Simulation summary

formula; space group; system; measured; theory; remark; cell volume per atom [Å^3/atom]
C14 Laves phase Fe2Ti; P63/mmc; +2% (11-20) biaxial strain; unstrained Fe2Ti (P63/mmc): volume 13.00 Å³/atom (diffraction); MACE-MPA-0 (machine-learned potential); -; 13.2
AlNi2Ag; F-43m; pressurized to 12 GPa; -; PBE; -; 12.4
KCo2Hg9; P6/mmm; -; -; PBEsol; doubtful: it relaxed to a cell whose proportions differ from the given one's by over 8%; 20.4
TiHf3O8; C2/m; -; -; PET-OMAD-S (machine-learned potential); -; 11.8
ordered InP0.5As0.5; P3m1; -; -; PBEsol; -; 26.8
YLaMgO4; I4mm; -; -; r2SCAN; -; 12.7
ZrGeTe4; Cmc21; -3.6% uniaxial strain along [001]; unstrained ZrGeTe4 (Cmc21): volume 29.04 Å³/atom (150 K, diffraction); PBE+D3(BJ); -; 27.7
Ge3Si3N8; C2; +1.2% uniaxial strain along [100]; -; PBE; -; 10.7
HfSn2GeSi2N8; Cm; -; -; SevenNet-0+D3(BJ) (machine-learned potential); -; 11.1
Hf2SrBaO6; Amm2; -; -; PBEsol; -; 14.0
V3Ti3C2N4; C2/m; +2.4% (001) biaxial strain; -; r2SCAN; -; 9.6
tausonite (TiSrO3); -; +1% uniaxial strain parallel to [111]; unstrained TiSrO3 (Pm-3m): volume 11.85 Å³/atom (diffraction); LDA; -; 11.5
MgLi; P4/mmm; -; -; PBEsol; -; 19.9
Al8Te2Se3S3; Cm; -; -; r²SCAN+D3(BJ); -; 25.3
CdAu4FeY3; R-3; -; -; PBE; -; 21.7
NaLiS2; P-6m2; -; -; PBEsol; -; 19.0